Task: estimate the PET-OMat-S (machine-learned potential) result for wurtzite InSb.
Answer: mean atomic volume 37 A^3/atom
Experiment gives InSb (F-43m) a volume of 34.12 Å³/atom (diffraction).

Task: estimate the r2SCAN result for SnSi2CGe2 (space group P3m1) (-2% uniaxial strain along [0001]) (remark: doubtful).
Answer: D(E) averaged from about 0.4 eV below to about 0.4 eV above E_F 0.083 states/eV per atom

Task: estimate the LDA result for HgZnSe2 (space group P3m1) (using the HgZnS2 cell parameters) (remark: doubtful: the gap is so narrow that the bands may be crossed or inverted).
Answer: calculated minimum direct band gap 0.031 eV

Q: What does PBEsol give for HfMoC2 (space group P4/mmm) (on the lattice of TaMoC2)?
A: The mean NN distance is 2.195 Å and the average distance from the Hf site to its 6 nearest neighbors is 2.195 Å.

Task: estimate the rVV10 result for GeSiP2 (space group P3m1).
Answer: CBM effective mass 0.36 m0

Q: What does PBEsol+D3(BJ)-ATM give for GeSiC2 (space group P-6m2) (uniaxially strained by -1% along [0001])?
A: The CBM effective mass is 0.34 m0.

Q: What does MS2 give for a two-dimensional structure of InBiPBr (biaxially strained in plane by +1%)?
A: The workfunction is 4.8 eV.

Q: What does PBE+U give for NaFe2F6 (space group P42/mnm)?
A: The unit-cell parameter a is 4.896 Å and the cell length c is 9.726 Å.

Q: What does GLLB-SC give for a two-dimensional structure of SnPtSe2S2 (biaxially strained in plane by +3%)?
A: The calculated energy band gap is 1.6 eV.

Task: estimate the PBE result for Ba3CaCl8 (space group Pm-3m).
Answer: calculated energy band gap 4.7 eV

Task: estimate the BLYP result for CoPd2Ni (space group P4/mmm).
Answer: net spin moment 0.8 μB/atom

Q: What does PBEsol give for W3Mo2 (space group C2/m) ([001], [010] shear strain component = +4.5%)?
A: The mean NN distance is 2.668 Å, the smallest first-neighbour distance of molybdenum is 2.666 Å and the first-shell Mo bond distance (max.) is 2.779 Å.

Q: What does r2SCAN give for RuCo11 (space group Pmm2)?
A: The calculated energy band gap is 0.0 eV.

Q: What does PBE give for BaZrAu4Al4 (space group P4mm)?
A: The formation energy from the elements is -0.5 eV per atom.

Task: estimate the LDA result for Si5C4Ge (space group I-4m2) (remark: doubtful: it includes the strain energy of another functional's geometry).
Answer: formation energy from the elements 0.0 eV per atom

Task: estimate the PBEsol result for polar orthorhombic ZrO2 (ε_biax = -1.5% in the (001) plane, all other strains zero).
Answer: lowest zone-center optical phonon frequency (negative if imaginary) 129.0 cm-1, average electronic part of the relative permittivity 5.527 and n_∞ (orientational average) 2.351
In the lab, unstrained ZrO2 (phase not stated) shows an electronic permittivity of 4.8 (from refractive index squared) and a refractive index of 2.2 (average index).

Q: What does r2SCAN give for GeCSi6 (space group Cm)?
A: The mean atomic volume is 18 A^3/atom.

Task: estimate the PET-OMAD-S+D3(BJ) (machine-learned potential) result for In3GaSe3S (space group P3m1) (under 2 GPa pressure).
Answer: lowest zone-center optical phonon frequency (negative if imaginary) 23.58 cm-1

Task: estimate the PBEsol result for TbAl4 (space group Imma) (ε_biax = -3% in the (001) plane).
Answer: mean atomic volume 18 A^3/atom

Task: estimate the PBEsol result for SnSiSe4 (space group C2).
Answer: CBM effective mass 0.37 m0

Q: What does PBE give for PbBF4I (space group F-43m)?
A: The harmonic mean of the directional hole effective masses is 1.496 m0.

Q: What does PET-OMAD-S (machine-learned potential) give for Mg4S2SeTe (space group R3m)?
A: The Voigt–Reuss–Hill shear modulus is 13.82 GPa, the E_VRH is 37.72 GPa, the elastic tensor component C11 is 69.84 GPa, the elastic tensor component C12 is 38.05 GPa, the elastic tensor component C13 is 31.93 GPa and the elastic tensor component C33 is 76.37 GPa.

Q: What does PET-OMAD-S (machine-learned potential) give for In2Ga3ScN6 (space group P3m1)?
A: The formation energy from the elements is -0.5 eV per atom.

Task: estimate the PBEsol result for Sr2ZrTiO6 (space group P4mm) (under 2 GPa pressure) (remark: doubtful).
Answer: harmonic mean of the directional hole effective masses 1.291 m0